Simulation summary

HSE06 run on Mg2MoO5 (space group Cmcm), at 15 GPa finished: calculated direct gap E_g,dir = 3.475 eV
HSE06+D3(BJ) run on As5P3 (space group #1), P1 order with 42% unlike pairs finished: calculated direct gap E_g,dir = 0.335 eV
TASK run on SnLi2MgSe4 (space group #82) finished: calculated direct gap E_g,dir = 3.027 eV; vs experiment: SnLi2MgSe4 (orthorhombic diamond-like, Pmn21): band gap = 2.62 eV (powder, 300 K, UV-vis-NIR diffuse reflectance)
mBJ run on ST12 silicon finished: calculated direct gap E_g,dir = 1.841 eV; vs experiment: Si (Fd-3m): smallest direct gap = 3.3 eV (approximate direct optical transition threshold)
TASK run on Cs2I3Br (space group C2/m) finished: calculated direct gap E_g,dir = 1.676 eV
revM06 run on ZnCdCs4Ge2 (space group #12), on the lattice of Cs4CdZnPb2 finished: calculated direct gap E_g,dir = 1.361 eV
HSE06 run on kyanite (Al2SiO5) (space group #2), -1% biaxial strain in the (001) plane (remark: doubtful: a label or description may not fit the structure that was computed) finished: calculated direct gap E_g,dir = 7.993 eV; vs experiment: unstrained Al2SiO5 (kyanite, P-1): band gap = 9.4 eV (300 K, normal-incidence specular reflectance)
HSEsol run on GePBr (space group #186), at 3 GPa finished: calculated direct gap E_g,dir = 1.404 eV
M08-HX run on Rb4Te3Se (space group #6) finished: calculated direct gap E_g,dir = 3.967 eV
r2SCANh run on CuNCO (space group Cm), +1.2% uniaxial strain along [010] finished: calculated direct gap E_g,dir = 3.772 eV
HSE06 run on KRbCl2F12 (space group #148), +1% biaxial strain in the (11-20) plane finished: calculated direct gap E_g,dir = 4.667 eV
HSE06 run on Zn3Ga3Si2TaO14 (space group #150) finished: calculated direct gap E_g,dir = 4.665 eV